{"formula": "Ti-Mo compound Ti4Mo", "sg": "#87", "xc": "EAM (force field)", "volume [A^3/atom]": 17.2}
{"formula": "B4AlSb2PAs2", "sg": "#44", "xc": "r²SCAN", "volume [A^3/atom]": 16.8}
{"formula": "Y5FeTe4 (yttrium iron telluride)", "sg": "#87", "xc": "r²SCAN", "volume [A^3/atom]": 28.6}
{"formula": "LuBiO4 (lutetium bismuth oxide)", "sg": "#13", "xc": "HSE06", "remark": "doubtful", "volume [A^3/atom]": 12.6}
{"formula": "ZnSe (zinc selenide)", "sg": "#136", "experiment": "ZnSe (F-43m): volume = 22.55 Å³/atom (diffraction)", "xc": "r²SCAN", "volume [A^3/atom]": 23.9}
{"formula": "hR24-WB3", "xc": "r²SCAN", "volume [A^3/atom]": 9.1}
{"formula": "Hf2WIrO8", "sg": "Cmm2", "xc": "PBEsol", "volume [A^3/atom]": 11.7}
{"formula": "Fe-Ni-Cu compound FeNiCu2", "sg": "#99", "xc": "PBEsol", "volume [A^3/atom]": 11.1}
{"formula": "Pb3SSe2", "sg": "#12", "xc": "r²SCAN", "volume [A^3/atom]": 28.5}
{"formula": "Tl3ClBr2", "sg": "#71", "xc": "r²SCAN+rVV10", "volume [A^3/atom]": 34.7}
{"formula": "Mg-Y compound Mg5Y", "sg": "#123", "xc": "r²SCAN", "volume [A^3/atom]": 24.1}
{"formula": "Hf-Ni-Al compound Hf4NiAl", "sg": "#124", "xc": "PBEsol", "volume [A^3/atom]": 18.6}
{"formula": "HgAg2SiOTe2Se", "sg": "#8", "xc": "HSE06", "volume [A^3/atom]": 27.4}
{"formula": "Ta2SiGe3", "sg": "#38", "xc": "PET-OMat-S (machine-learned potential)", "volume [A^3/atom]": 16.0}
{"formula": "Co-Pt-Ni compound Co2Pt4Ni3", "sg": "#12", "xc": "r²SCAN", "volume [A^3/atom]": 13.1}
{"formula": "Mg2Hg2ZnCd3S8", "sg": "Pm", "xc": "r²SCAN", "volume [A^3/atom]": 24.1}
{"formula": "Pd5Zn2Si (palladium zinc silicide)", "sg": "#55", "xc": "PBEsol", "volume [A^3/atom]": 13.8}
{"formula": "Ag3Ca3PSb2", "sg": "#189", "xc": "PET-OMat-S (machine-learned potential)", "volume [A^3/atom]": 23.8}
{"formula": "Ti-Co compound TiCo5", "sg": "#65", "xc": "r²SCAN", "remark": "doubtful", "volume [A^3/atom]": 11.4}
{"formula": "Sc-Zr-Zn compound ScZr2Zn3", "sg": "#123", "xc": "PET-MAD-S 1.6 (machine-learned potential)", "volume [A^3/atom]": 18.4}
{"formula": "ZrHf4BN4", "sg": "#87", "xc": "r²SCAN", "volume [A^3/atom]": 12.1}
{"formula": "HfPo", "sg": "Fm-3m", "experiment": "HfPo (P63/mmc): volume = 23.95 Å³/atom (diffraction)", "xc": "r²SCAN", "volume [A^3/atom]": 27.1}
{"formula": "Sc-Cu-Au-Ga compound Sc4CuAu3Ga4", "sg": "#6", "xc": "r²SCAN", "volume [A^3/atom]": 17.9}
{"formula": "TaMo2N3 (tantalum molybdenum nitride)", "sg": "#162", "xc": "PBEsol", "volume [A^3/atom]": 10.1}
{"formula": "MgZr4N5 (magnesium zirconium nitride)", "sg": "#87", "xc": "PBEsol", "volume [A^3/atom]": 11.5}
{"formula": "Y3Cu2Au", "sg": "P4/mmm", "xc": "PET-MAD-S 1.6 (machine-learned potential)", "volume [A^3/atom]": 21.6}
{"formula": "Ba-Pt-Au-Al compound Ba2PtAuAl4", "sg": "#38", "xc": "r²SCAN", "volume [A^3/atom]": 24.9}
{"formula": "Cs2KRbAs6 (cesium potassium rubidium arsenide)", "sg": "#42", "xc": "r²SCAN", "volume [A^3/atom]": 37.5}
{"formula": "SrCa2Te3 (strontium calcium telluride)", "sg": "#71", "xc": "LDA", "volume [A^3/atom]": 31.5}
{"formula": "Y3GaO (yttrium gallium oxide)", "sg": "#63", "xc": "r²SCAN", "volume [A^3/atom]": 21.2}
{"formula": "CuAg3Al4O8 (copper silver aluminum oxide)", "sg": "#166", "xc": "MACE-MPA-0 (machine-learned potential)", "volume [A^3/atom]": 11.2}
{"formula": "Zn2MgK3As3O12", "sg": "#5", "xc": "MACE-MPA-0 (machine-learned potential)", "volume [A^3/atom]": 18.1}